DFT results

ordered Ge0.5Si0.5O2 (C222_1, orthorhombic) by LDA => formation energy -2.42 eV per atom
delafossite CuScO2 (R-3m, rhombohedral) by evGW0@PBEsol => calculated energy band gap 3.90 eV [lab value: optical gap 3.88 eV (3-layer polytype, powder, UV-vis absorption spectra)]
Ag5Pt (P-6m2, hexagonal) by r²SCAN => e-ph resistivity at room temperature (I ∥ ab) 2.319 uOhm cm, phonon-limited resistivity along the c axis at room temperature 4.734 uOhm cm, λep 0.185, electron mean free path (EMFP) at room temperature 39.18 nm
SnSb2O6 (C2/c, monoclinic) by HSE06 => formation energy -1.28 eV per atom
Zr2SSeTe2 (P3m1) by r2SCAN+D3(BJ) => V/N 27.3 Å³ per atom
TlHg (Pm-3m, cubic) by PET-OMAD-S (machine-learned potential) => GH 2.78 GPa, E_Hill 8.11 GPa, C11 32.70 GPa, C12 31.81 GPa, C44 7.29 GPa, Voigt-Reuss-Hill Poisson ratio ν_VRH 0.458
ordered Hg0.6Zn0.4S0.2Te0.8 (Cm, monoclinic) by PET-MAD-S 1.6 (machine-learned potential) => V/N 30.5 Å³ per atom
FeCdSn2SbAs3 (Cm) by PBEsol (remark: not the ground state) => V/N 27.0 Å³ per atom
SnPb2STe2 (P3m1, trigonal), (0001) biaxial strain, ε = +0.8% by r2SCAN+rVV10 => elastic strain energy 0.859 meV atom⁻¹, mean biaxial stress (tension positive) 0.558 GPa
V2TiTa3C6 (P3m1, trigonal) by r2SCAN+SOC => formation energy -0.72 eV per atom
Na3Ba3AsSb2 (P-62m) by rVV10 => hole conductivity effective mass (directional harmonic mean) 0.248 m0, GH 18.62 GPa, E_Hill 45.92 GPa, C11 48.12 GPa, C12 16.36 GPa
Ga4Al3P4As3 (R3m) by PBEsol => V/N 21.3 Å³ per atom
PtZrHfTeS5 (Cm, monoclinic) by rVV10 => calculated energy band gap 0.00 eV
SrAsH (P2_1/m, monoclinic) by PBEsol+D3 (remark: without LO-TO splitting) => highest Γ-point phonon frequency 1825 cm-1
Al2NbHf3 (C2/m, monoclinic) by PBEsol => V/N 18.6 Å³ per atom
MnAuCsTe2 (Cmme, orthorhombic), at the lattice parameters of CsAuHgTe2 by HSE06 => calculated energy band gap 1.98 eV
Ga3SbTe2 (P-3m1, trigonal) by r²SCAN => mean density of states in a window of roughly ±0.2 eV centred on EF 0.325 states/eV per atom, Drude plasma energy ħω_p averaged over directions 6.499 eV, in-plane Drude plasma frequency 6.451 eV, Drude plasma frequency for light polarized along c 6.594 eV, product of resistivity and electron mean free path, averaged over directions 14.36 10⁻¹⁶ Ω m², ρ0λ within the basal plane 14.11 10⁻¹⁶ Ω m²
LaScTa2O8 (C2), -2% biaxial strain in the (100) plane by r²SCAN => a 6.968 Å, b-axis length 10.79 Å, cell length c 4.935 Å, density 7.691 g/cm^3, nearest-neighbor distance averaged over all atoms 1.961 Å, min. Sc–1NN distance 2.130 Å
Mg5Ni (P4/mmm) by r²SCAN => electron-phonon resistivity at 300 K 5.9 uOhm cm
VNb3C2N2 (Pmm2, orthorhombic) by PET-OMat-S (machine-learned potential) => V/N 10.8 Å³ per atom
Cs2GeCl5I (I4mm) by AM05 => formation energy -1.49 eV per atom
Ag2RuZr (I4/mmm, tetragonal) by PBEsol => C13 113.8 GPa, C33 220.5 GPa, C44 81.94 GPa, Drude plasma energy ħω_p averaged over directions 3.288 eV, in-plane Drude plasma frequency 2.944 eV, Drude plasma frequency for light polarized along c 3.887 eV
Au4SnIn (Cmmm) by r²SCAN => formation energy -0.11 eV per atom
La3O2S (P-3m1, trigonal) by HSE06 => lowest optical-branch frequency at the BZ center (negative for an imaginary mode) 93.05 cm-1